DFT results

InMg10Tl [C2, #5], (001) biaxial strain, ε = -1.2% / r2SCAN meta-GGA / unit cell dimension a 10.70 angstrom / lattice parameter b 5.440 angstrom / c-axis lattice parameter 9.586 angstrom / calculated density 3.509 g/cm^3 / average distance from each atom to its closest neighbor 3.123 angstrom / shortest center-to-vertex distance in the In coordination polyhedron 3.127 angstrom
GeSi2C2Sn [Cm], +1.5% uniaxial strain along [010] / r2SCAN meta-GGA / unit cell dimension a 11.43 angstrom / lattice parameter b 3.533 angstrom / c-axis lattice parameter 5.007 angstrom / calculated density 4.900 g/cm^3 / average distance from each atom to its closest neighbor 2.024 angstrom / shortest center-to-vertex distance in the Ge coordination polyhedron 2.306 angstrom
STeW [Pm, #6], (001) biaxial strain, ε = +1% / rev-vdW-DF2 / unit cell dimension a 5.824 angstrom / lattice parameter b 3.380 angstrom / c-axis lattice parameter 13.55 angstrom / calculated density 8.550 g/cm^3 / average distance from each atom to its closest neighbor 2.528 angstrom / shortest center-to-vertex distance in the Te coordination polyhedron 2.714 angstrom
Chevrel phase InMo6S8, (0001) biaxial strain, ε = -0.75% / DFT (PBEsol) / unit cell dimension a 9.138 angstrom / c-axis lattice parameter 11.09 angstrom / calculated density 5.885 g/cm^3 / average distance from each atom to its closest neighbor 2.404 angstrom / shortest center-to-vertex distance in the In coordination polyhedron 2.621 angstrom / longest center-to-vertex distance in the In coordination polyhedron 2.621 angstrom; vs experimental value: unstrained InMo6S8 (rhombohedral, R-3): a = 9.46, c = 10.68 Å (hexagonal axes)
CrCuFeIn [P4mm, #99] / DFT (PBEsol) (remark: not the ground state) / unit cell dimension a 3.115 angstrom / c-axis lattice parameter 5.791 angstrom / calculated density 8.457 g/cm^3 / average distance from each atom to its closest neighbor 2.558 angstrom / shortest center-to-vertex distance in the Cu coordination polyhedron 2.519 angstrom / longest center-to-vertex distance in the Cu coordination polyhedron 3.115 angstrom
Ag4Sc [I4/m, #87] / DFT (PBEsol) / unit cell dimension a 6.524 angstrom / c-axis lattice parameter 4.035 angstrom / calculated density 9.212 g/cm^3 / average distance from each atom to its closest neighbor 2.881 angstrom / shortest center-to-vertex distance in the Sc coordination polyhedron 2.888 angstrom / longest center-to-vertex distance in the Sc coordination polyhedron 2.919 angstrom; vs experimental value: a = 6.574, c = 4.069 Å (diffraction)
Pt2Se6V [C2/m, #12] / PBE+D3(BJ) / unit cell dimension a 19.06 angstrom / lattice parameter b 3.658 angstrom / c-axis lattice parameter 5.173 angstrom / calculated density 8.424 g/cm^3 / average distance from each atom to its closest neighbor 2.515 angstrom / lattice parameter β (conventional cell) 90.29 deg
AuBiNb2O6 [Pmm2], -3% biaxial strain in the (100) plane / DFT (PBEsol) / unit cell dimension a 3.753 angstrom / lattice parameter b 7.372 angstrom / c-axis lattice parameter 4.512 angstrom / calculated density 9.149 g/cm^3 / average distance from each atom to its closest neighbor 2.046 angstrom / shortest center-to-vertex distance in the Au coordination polyhedron 2.708 angstrom
Co7AuIn4 [P-6m2], at 8 GPa / DFT (PBEsol) / unit cell dimension a 4.300 angstrom / c-axis lattice parameter 10.27 angstrom / calculated density 10.79 g/cm^3 / average distance from each atom to its closest neighbor 2.448 angstrom / mean distance between the Co site and its first-shell neighbors 2.720 angstrom
LaPb2TaO6 [R-3] / DFT (PBE) / unit cell dimension a 6.225 angstrom / c-axis lattice parameter 14.23 angstrom / calculated density 8.657 g/cm^3 / average distance from each atom to its closest neighbor 2.173 angstrom / shortest center-to-vertex distance in the Ta coordination polyhedron 2.019 angstrom / longest center-to-vertex distance in the Ta coordination polyhedron 2.019 angstrom
Cl4I2Li3Na3 [P2/m, #10], (100) biaxial strain, ε = +1.5% / DFT (PBEsol) / unit cell dimension a 6.862 angstrom / lattice parameter b 4.056 angstrom / c-axis lattice parameter 9.837 angstrom / calculated density 2.944 g/cm^3 / average distance from each atom to its closest neighbor 2.717 angstrom / shortest center-to-vertex distance in the Cl coordination polyhedron 2.591 angstrom
BaCuO4Zr [I4mm, #107], under 4 GPa / DFT (PBEsol) / unit cell dimension a 3.771 angstrom / c-axis lattice parameter 12.75 angstrom / calculated density 6.522 g/cm^3 / average distance from each atom to its closest neighbor 2.074 angstrom / shortest center-to-vertex distance in the O coordination polyhedron 1.885 angstrom / longest center-to-vertex distance in the O coordination polyhedron 2.103 angstrom
HfO9Sr3Ti2 [P-3m1, #164] / r2SCAN meta-GGA / unit cell dimension a 5.621 angstrom / c-axis lattice parameter 6.897 angstrom / calculated density 5.994 g/cm^3 / average distance from each atom to its closest neighbor 2.125 angstrom
TmHo3Mn8 [Cm] / DFT (PBE) / unit cell dimension a 9.051 angstrom / lattice parameter b 5.325 angstrom / c-axis lattice parameter 8.283 angstrom / lattice parameter β (conventional cell) 90.10 deg
HfS2Se2Sn, 2D sheet, +3% in-plane uniaxial strain perpendicular to the shortest lattice vector / DFT (PBE) / unit cell dimension a 3.695 angstrom / lattice parameter b 6.805 angstrom / average distance from each atom to its closest neighbor 2.579 angstrom / distance between the outermost atomic planes 3.106 angstrom / shortest center-to-vertex distance in the S coordination polyhedron 2.472 angstrom / resulting in-plane strain in the transverse direction -0.598 %
Br10K3ORe2 [I4/mmm, #139], uniaxial strain ∥ [001]: -3% / DFT (PBEsol) / unit cell dimension a 7.480 angstrom / c-axis lattice parameter 17.15 angstrom / calculated density 4.516 g/cm^3 / average distance from each atom to its closest neighbor 2.563 angstrom / shortest center-to-vertex distance in the O coordination polyhedron 1.832 angstrom / longest center-to-vertex distance in the O coordination polyhedron 1.832 angstrom